With MACE-MPA-0 (machine-learned potential), we obtain for monoclinic PdNi₃Si₄ (Pm, no. 6) a lowest optical phonon at the zone centre (negative if imaginary) of 117.2 cm⁻¹.

With MACE-MPA-0 (machine-learned potential), we obtain for hexagonal CdIn₂GeO₆ (P6̄m2, no. 187) a shear modulus (Hill average) of 27.47 GPa, a Young's modulus (Hill average) of 74.05 GPa, an elastic constant C11 of 188.0 GPa, an elastic constant C12 of 152.1 GPa, an elastic constant C13 of 44.70 GPa and an elastic constant C33 of 62.09 GPa.

Calculations on rock-salt titanium(IV) carbide (Fm3̄m, no. 225) with DFT-PBEsol yield a volume of 9.9 Å³/atom. Experimentally, TiC (Fm-3m) has a volume of 10.13 Å³/atom (diffraction).

With DFT-PBE, we obtain for hexagonal ordered Ta₀.₂Nb₀.₈P (P6̄m2, no. 187) a volume of 16.0 Å³/atom.